Computed values

With r2SCAN, we obtain for LiTe2 (space group P-3m1) a V/N of 26.1 Å³ per atom.

Calculations on Ti₆Cu₂Ag (space group I4/mmm) with r2SCAN+rVV10 yield a V/N of 15.7 Å³ per atom.

Calculations on YBiMoO6 (space group Pca21) with r2SCAN yield a V/N of 13.8 Å³ per atom.

With r2SCAN, we obtain for ScGaC (space group Cmcm) a V/N of 13.8 Å³ per atom.

With r2SCAN+rVV10, we obtain for NdYSbTe₃ (space group Pm) a V/N of 29.3 Å³ per atom.

With r2SCAN+rVV10, we obtain for Li₂Bi (space group Cmcm) a V/N of 21.3 Å³ per atom.

With r2SCAN+D4, we obtain for silver thiocyanate (AgSCN) (space group C2/m) a V/N of 19.6 Å³ per atom. Measurements on AgSCN (C2/c) find a volume of 18.00 Å³/atom (293 K, diffraction).

With r2SCAN+rVV10, we obtain for KPb₂SbTe₄ (space group R3m) a V/N of 35.0 Å³ per atom.

Calculations on Ti₃H₇ (space group P-3m1) with r2SCAN yield a V/N of 6.5 Å³ per atom.

With r2SCAN+rVV10, we obtain for zirconium pentatelluride (ZrTe₅) (space group Cmcm) a V/N of 33.9 Å³ per atom.

With r2SCAN, we obtain for K2SiO3 (space group Cmcm) a V/N of 16.5 Å³ per atom. When K2SiO3 (P21/c) is measured, the volume is 16.80 Å³/atom (diffraction).

Calculations on NaBiF6 (space group R-3) with r2SCAN yield a V/N of 15.7 Å³ per atom. As measured, it has a volume of 16.36 Å³/atom (diffraction).

Calculations on YPd₅Al₂ (space group I4/mmm) with r2SCAN yield a V/N of 15.7 Å³ per atom.

With r2SCAN, we obtain for Ba₃Ir₄ (space group R-3m) a V/N of 31.9 Å³ per atom.

With r2SCAN+rVV10, we obtain for TiTaO₄ (space group Cmmm) a V/N of 11.1 Å³ per atom.

With r2SCAN, we obtain for copper cadmium germanium sulfide (Cu₂CdGeS₄) (space group P-42c) a V/N of 19.9 Å³ per atom. In experiments on Cu2CdGeS4 (Pmn21), the volume is 19.85 Å³/atom (diffraction).

With r2SCAN, we obtain for Ca₂Ir₂Ge (space group C2/m) a V/N of 21.0 Å³ per atom.

Calculations on BaSrMg₂Rh (space group Pmmn) with r2SCAN yield a V/N of 33.5 Å³ per atom.

With r2SCAN, we obtain for LaPd2Bi2 (space group P4/nmm) a V/N of 24.9 Å³ per atom.

Calculations on Cu₃S₂ (space group P6₃/mmc) with r2SCAN yield a V/N of 16.0 Å³ per atom.

Calculations on barium perrhenate (BaRe₂O₈) (space group I4/m) with r2SCAN yield a V/N of 23.2 Å³ per atom.

Calculations on AcBiSb₂O₈ (space group C2) with r2SCAN yield a V/N of 14.2 Å³ per atom.

Calculations on TlSn2Sb (space group P4/mmm) with r2SCAN+rVV10 yield a V/N of 28.6 Å³ per atom.

With r2SCAN+rVV10, we obtain for Bi₂Sb₂Te₃ (space group R-3m) a V/N of 33.6 Å³ per atom.